With r2SCAN, we obtain for Al₂Ga₂PSb₃ (space group Fmm2) a V/N of 26.7 Å³ per atom.

Calculations on BaCa₂O₃ (space group Immm) with r2SCAN yield an average electron effective mass of 0.61 m_e.

Calculations on tetragonal BaO₄W (+2.4% shear deformation between [110] and [001]) with r2SCAN yield a lowest zone-centre optic mode frequency (negative when imaginary) of 61.78 cm⁻¹.

Calculations on beta-ZrSi (space group Cmcm) with LDA yield a lowest zone-centre optic mode frequency (negative when imaginary) of 162.3 cm⁻¹.

Calculations on B₄Cr (space group Immm) ((001)-plane biaxial strain: -0.8%) with r²SCAN+rVV10 yield a computed band gap of 0.00 eV.

With r2SCAN, we obtain for MgAl2O4 spinel (space group Fd-3m) (-4.5% uniaxial strain along [111]) a V/N of 9.2 Å³ per atom. Experiment gives unstrained MgAl2O4 (Fd-3m) a volume of 9.42 Å³/atom (diffraction).

Calculations on HfO₄Zr (space group Pmmn) with r2SCAN yield a lowest zone-centre optic mode frequency (negative when imaginary) of 29.97 cm⁻¹, a Tr(κ_L)/3 at 300 K of 3.292 W m⁻¹ K⁻¹ and a mean κ_lat of the monoisotopic crystal at T = 300 K of 3.296 W m⁻¹ K⁻¹.

With HSE06, we obtain for FeCo4Ge3 (space group P4/mmm) a V/N of 12.1 Å³ per atom.

Calculations on CaMgSi3 (space group Pmn21) with OFR2 (remark: doubtful: it includes the strain energy of another functional's geometry) yield a formation energy from the elements of -0.09 eV atom⁻¹.

With LDA, we obtain for Ir₃Ni (space group R-3m) a V/N of 13.0 Å³ per atom.

Calculations on Cd₄MgSe₃Te₂ (space group R3m) with TASK yield an average electron effective mass of 0.18 m_e.

Calculations on Ag₂Rb₂SeTe (space group P-6m2) with SCAN (remark: doubtful: the gap is so narrow that the bands may be crossed or inverted) yield a computed band gap of 0.08 eV.